Computed values

crystal & space group & case & theory & remark & result & measured \\
\hline
cristobalite-like germanium diselenide & I$\bar{4}$2d, no. 122 & -2.4% uniaxial strain along [100], other dimensions held & hybrid DFT (HSE06) & - & calculated band gap 2.0 eV & unstrained GeSe2 (amorphous): optical gap = 2.25 eV \\
Sn3V2O8 & - & sheet, +2.4% biaxial strain in its plane & r2SCAN+rVV10 & - & ionization potential 5.9 eV & - \\
rocksalt gallium(III) nitride & - & - & DFT (LDA) & - & shear modulus (Hill average) 163.3 GPa; Young's modulus (Hill average) 400.5 GPa; elastic constant C11 380.6 GPa; elastic constant C12 175.6 GPa; elastic constant C44 223.1 GPa & GaN (P63mc): shear modulus = 123 GPa (isotropic average of measured elastic constants), Young's modulus = 294 GPa \\
TaSe2 & - & sheet, on the lattice of TaS2 & DFT-PBEsol & - & mean distance to the nearest neighbour 2.562 Å; height between the outermost atoms 3.427 Å; mean distance from the Se site to its 3 nearest neighbours 2.562 Å & - \\
orthorhombic FeCoNi$_{2}$ & Pmm2, no. 25 & -1% biaxial strain in the (001) plane & DFT-PBEsol & - & net moment 1.4 μB per atom & - \\
ScBiGa2O6 & R3 & on the lattice of YBiGa2O6 & GW (G₀W₀@PBE) & - & calculated smallest direct gap 4.222 eV & - \\
tetragonal SrCu$_{2}$S$_{2}$ & I4/mmm, no. 139 & - & AM05 & without LO-TO splitting & top optical phonon 306 cm⁻¹ & - \\
triclinic CdTaVO$_{6}$ & P$\bar{1}$, no. 2 & P-1 order with 67% unlike pairs & PET-MAD-S 1.6+D3(BJ) (machine-learned potential) & - & volume 12 Å³ per atom & - \\
orthorhombic Pb$_{3}$SnTi$_{2}$O$_{9}$ & Cmmm, no. 65 & - & LAK & doubtful & hole mass (harmonic mean over directions) 0.558 m_e & - \\
tetragonal stannous oxide & - & - & DFT (LDA) & - & volume 16 Å³ per atom & volume = 17.48 Å³/atom (diffraction) \\
Mg4WSiO8 & P3m1 & on the lattice of Mg4GeSiO8 & DFT (r2SCAN) & - & mean distance to the nearest neighbour 1.834 Å; mean distance from the W site to its 4 nearest neighbours 1.918 Å & - \\
tetragonal ordered InP$_{0.2}$As$_{0.8}$ & I$\bar{4}$m2, no. 119 & +3% uniaxial strain along [110] & DFT (LDA) & - & volume 27 Å³ per atom & - \\
orthorhombic KCuZrS$_{3}$ & Cmcm, no. 63 & -1% biaxial strain in the (100) plane & CHGNet 0.3.0 (machine-learned potential) & - & volume 22 Å³ per atom & - \\
tetragonal Ba$_{2}$TiNbO$_{6}$ & P4/mmm, no. 123 & +2% uniaxial strain along [100] & vdW-DF-cx & - & volume 13 Å³ per atom & - \\
tetragonal PtNiCu$_{6}$ & P4/mmm, no. 123 & +4.5% biaxial strain in the (001) plane & PET-OMat-S (machine-learned potential) & - & volume 12 Å³ per atom & - \\
orthorhombic SrPbTiSnO$_{6}$ & Pmm2, no. 25 & on the lattice of BaSrTiSnO6 & DFT (LDA) & - & lowest optical phonon at the zone centre (negative if imaginary) -47.86 cm⁻¹ & - \\
orthorhombic ordered SrHf$_{0.5}$Zr$_{0.5}$O$_{3}$ & Pmm2, no. 25 & on the lattice of Sr2HfTiO6 & DFT-PBEsol & - & mean electron mass 0.59 electron masses & - \\
Ti4C3N & R-3m & -1.2% biaxial strain in the (0001) plane & DFT-PBEsol & - & lattice constant a 2.987 Å; lattice constant c 29.77 Å; density 5.231 g/cm³; mean distance to the nearest neighbour 2.110 Å; shortest distance from N to its first shell of neighbours 2.134 Å; longest distance from N to its first shell of neighbours 2.134 Å & - \\
Ta3VS10 & Amm2 & - & DFT-PBEsol & - & volume 27 Å³ per atom & - \\
monoclinic ordered Nb$_{0.5}$Ta$_{0.5}$Al$_{3}$ & C2/m, no. 12 & +2% biaxial strain in the (001) plane & DFT-PBE & - & longest distance from Al to its first shell of neighbours 2.945 Å; strain normal to the (001) plane -1.068 % & - \\
tetragonal TaWC$_{2}$ & P4/mmm, no. 123 & - & DFT (LDA) & - & calculated band gap 0.0 eV & - \\
cubic manganese monogermanide (MnGe) & P2$_{1}$3, no. 198 & - & DFT-PBE & - & net moment 1.0 μB per atom & saturation moment per atom = 0.95 μB (B20, in a saturating field, 5 K, approximate; field-induced technical saturation above about 13 T, helimagnet, magnetization curves) \\
SnSiC2 & P3m1 & -2.25% biaxial strain in the (0001) plane, other dimensions held & DFT-PBEsol & - & calculated smallest direct gap 2.212 eV & - \\
rock-salt ScS & Fm-3m & - & MACE-MPA-0 (machine-learned potential) & - & shear modulus (Hill average) 62.18 GPa; Young's modulus (Hill average) 155.8 GPa; elastic constant C11 262.7 GPa; elastic constant C12 26.53 GPa; elastic constant C44 39.27 GPa; Poisson's ratio (Hill average) 0.253 & - \\
monoclinic Si$_{8}$CGe$_{7}$ & C2, no. 5 & +0.75% biaxial strain in the (001) plane & DFT (r2SCAN) & - & hole mass (harmonic mean over directions) 0.206 m_e & - \\
orthorhombic ZrWS$_{2}$ & Pmm2, no. 25 & -2% uniaxial strain along [010] & RPBE & - & calculated band gap 0.0 eV & - \\
ordered Cd$_{0.5}$Zn$_{0.5}$Cl$_{2}$ & - & free-standing 2D crystal, on the lattice of MgZnCl4 & DFT-PBEsol & - & calculated band gap 4.2 eV & - \\
hexagonal BaAlGe & P$\bar{6}$m2, no. 187 & - & PET-MAD-S 1.6 (machine-learned potential) & - & shear modulus (Hill average) 36.05 GPa; Young's modulus (Hill average) 87.45 GPa; elastic constant C11 107.8 GPa; elastic constant C12 28.65 GPa; elastic constant C13 25.47 GPa; elastic constant C33 85.36 GPa & - \\
orthorhombic vanadium monoselenide (VSe) & Cmcm, no. 63 & - & DFT-PBEsol & - & calculated band gap 0.2 eV & - \\
rhombohedral ordered Sn$_{0.25}$Si$_{0.25}$Ge$_{0.5}$ & R3m, no. 160 & - & vdW-DF2 & - & lowest optical phonon at the zone centre (negative if imaginary) 49.58 cm⁻¹ & - \\
rhombohedral ordered W$_{0.5}$Mo$_{0.5}$ & R3, no. 146 & +1% uniaxial strain along [1-100], other dimensions held & PET-OMat-S (machine-learned potential) & - & energy relative to the unstrained cell 1.990 meV/atom; uniaxial stress, positive in tension 3.836 GPa & - \\
cubic Tl$_{2}$InBiF$_{6}$ & Fm$\bar{3}$m, no. 225 & - & PBE0@PBE & - & calculated band gap 1.4 eV & - \\